Stillinger-Weber (force field) run on Zn2SSe (space group P-4m2), +1.6% biaxial strain in the (110) plane finished: lowest optical-branch frequency at the BZ center (negative for an imaginary mode) = 137.9 cm⁻¹
DFT (PBEsol) run on LaMnRuSi2 (space group #119), +1.5% axial strain in the [100] direction finished: DOS within ~0.2 eV of EF = 0.518 states/eV per atom, spin polarization near the Fermi level = -9.75 %, maximum local spin moment = 2.445 μB, E_strained − E_unstrained = 1.914 meV atom⁻¹, uniaxial stress (+ tensile, − compressive) = 2.358 GPa
DFT (PBE) run on RuNiAl2 (space group #123), (001) biaxial strain, ε = +1.6% (remark: without LO-TO splitting) finished: highest-frequency Γ mode without LO–TO splitting = 381 cm⁻¹
MACE-MPA-0 (machine-learned potential) run on InGa2AlS6 (space group #146) (remark: without LO-TO splitting) finished: highest-frequency Γ mode without LO–TO splitting = 341 cm⁻¹
HSE06@PBE run on Ge5SiN8 (space group R-3m), -3.6% uniaxial strain along [1-100] finished: calculated direct band gap = 3.061 eV
PET-OMat-S (machine-learned potential) run on In2AsAlN4 (space group #6) finished: cell volume per atom = 14.6 Å³ per atom
PBE+D3(BJ) run on TaReS3Se (space group #156) finished: formation enthalpy = -0.74 eV per atom
PET-OMat-S (machine-learned potential) run on RuNiSi3 (space group I4mm) finished: formation enthalpy = -0.23 eV per atom
r2SCAN+D3(BJ) run on CuC5N3H4S (space group #4), +1% (001) biaxial strain, out-of-plane dimension fixed (remark: doubtful: the k-points may have missed a band edge, or a crossing of bands) finished: electron effective mass m* = 6.44 m0
PET-OMat-S (machine-learned potential) run on TaNb3As2P2 (space group #8), +1.6% axial strain in the [100] direction finished: E_strained − E_unstrained = 2.501 meV atom⁻¹, uniaxial stress (+ tensile, − compressive) = 2.942 GPa
revPBE run on MgZn2S2Se (space group #156) finished: formation enthalpy = -0.94 eV per atom
r2SCAN meta-GGA run on Sc3InGaN5 (space group #8) finished: calculated direct band gap = 1.842 eV
LDA (VWN) run on ZrWSn2S4 (space group P-6m2), +2.25% biaxial strain in the (0001) plane finished: calculated E_gap = 0.00 eV
HSE06@PBE run on Ga2AlN3 (space group P3m1), at 3 GPa finished: calculated direct band gap = 3.562 eV [measured: Ga2AlN3 (alloy, P63mc): band gap = 4.09 eV (film, photoluminescence peak)]
HSE06@PBE run on Rb4PdPtC4 (space group #12), shear strain of +4.5% between the [010] and [100] directions finished: calculated E_gap = 2.17 eV
vdW-DF run on InGaNAs (space group #160) finished: cell volume per atom = 21.5 Å³ per atom